First-principles data

- NaLiTe [Pnma, no. 62]: r²SCAN distance from the electrons' edge to the other spin's 0.00 eV, electrons' distance to the next band at their edge 0.71 eV, holes' least distance to the next band, among the states near their edge 0.04 eV, hole mass in the lightest direction 0.39 mₑ, hole mass in the heaviest direction 3.36 mₑ, distance from the holes' edge to the other spin's 0.00 eV
- germanium disulfide [P63mc, no. 186]: vdW-DF-cx barrier to sliding 1.58 meV/Å², barrier to sliding, at the harder gap if there are two 1.58 meV/Å²
- LiZnSnSbO6 [Pnn2], (100) surface: HSE06, as a correction to r2SCAN+rVV10 (remark: a learned potential puts a cut that couldn't be used 0.35 J/m² lower) ionisation energy by HSE06 8.92 eV, electron affinity by HSE06 5.03 eV
- BaSnN2(11-23) [R-3m, no. 166]: r²SCAN (remark: may be polar) surface energy 0.23 J/m2
- strontium zinc oxide [Pnma, no. 62]: r2SCANh volume 13.7 Å³/atom [lab value: volume 13.90 Å³/atom (diffraction)]
- PtSn [Pm-3m, no. 221]: r2SCAN+rVV10 density 14.13 g/cm³, cohesive energy 4.98 eV/atom, states at Fermi level 0.464 per eV per atom [lab value: PtSn (niggliite, nickeline group, P63/mmc): density 13.18 g/cm³]
- Ca4MgSn5F30 [P-1, no. 2]: rev-vdW-DF2 volume 15.4 Å³/atom
- Ag2Al2SeS3 [C2, no. 5]: HSE theoretical least direct gap 2.95 eV
- Ho4GaSbS9 [Aea2]: HSE (remark: 4f levels left out) theoretical least direct gap 3.21 eV
- Ga3BO6 [Pnma, no. 62]: r2SCAN+rVV10 density 5.76 g/cm³, energy above competing phases 20 meV/atom, cohesive energy 5.51 eV/atom
- Heusler Cu2TiIn [Fm-3m], (210) surface: r²SCAN work function 4.24 eV
- Mg3Al2Si3N8 [P21]: r2SCAN+rVV10 volume 10.5 Å³/atom